Calculated properties

With SevenNet-l3i5 (machine-learned potential), we obtain for CNb2Si in P63/mmc, No. 194 (remark: without LO-TO splitting) a maximum zone-center phonon frequency (no LO-TO splitting) of 522 cm^-1.

Calculations on Cs2K2ZnBi2 in R-3m with PBEsol yield a mean atomic volume of 47.4 Å³/atom.

With HSE06, we obtain for Zn6SnSiNF in F-43m a heat of formation of 0.17 eV atom⁻¹.

Calculations on CaFeSb2O6 in R3 with PBEsol+DMFT yield a largest lasting magnetic moment of any d shell in the paramagnetic regime of 3.854 μ_B and a largest unscreened (instantaneous) d-shell local moment of 3.875 μ_B.

With PBEsol, we obtain for YZn2In intermetallic in Cmcm, No. 63 (in the unit cell of YZn2Al) a near-Fermi-level density of states (DOS, window half-width ≈ 0.2 eV) of 0.315 states/eV per atom.

With PBEsol, we obtain for TaCoAg2Al4 intermetallic in P4/mmm, No. 123 a near-Fermi-level density of states (DOS, window half-width ≈ 0.2 eV) of 0.541 states/eV per atom, an electron spin polarization in an energy window around EF of -31.24 %, a maximum spin magnetic moment on a single atom of 1.206 μ_B, a MCA energy (positive for easy-axis anisotropy) of -0.060 meV atom⁻¹, a magnetocrystalline anisotropy energy per unit volume (positive values favor an easy axis) of -0.628 MJ/m³ and an orbital moment m_orb of the most strongly magnetic element of 0.061 μ_B.

Calculations on Ti3Al intermetallic in P63/mmc, No. 194 ((10-10)-plane biaxial strain: -1.2%) with HISS yield a mean atomic volume of 16.1 Å³/atom. In the lab, unstrained Ti3Al (P63/mmc) shows a volume of 16.72 Å³/atom (300 K, diffraction).

Calculations on lithium silver carbide (LiAgC2) in P-6m2, No. 187 ((0001)-plane biaxial strain: +3%) with MACE-MPA-0 (machine-learned potential) yield a strain energy Es of 11.14 meV atom⁻¹ and a mean in-plane stress σ∥ (positive = tensile) of 3.062 GPa.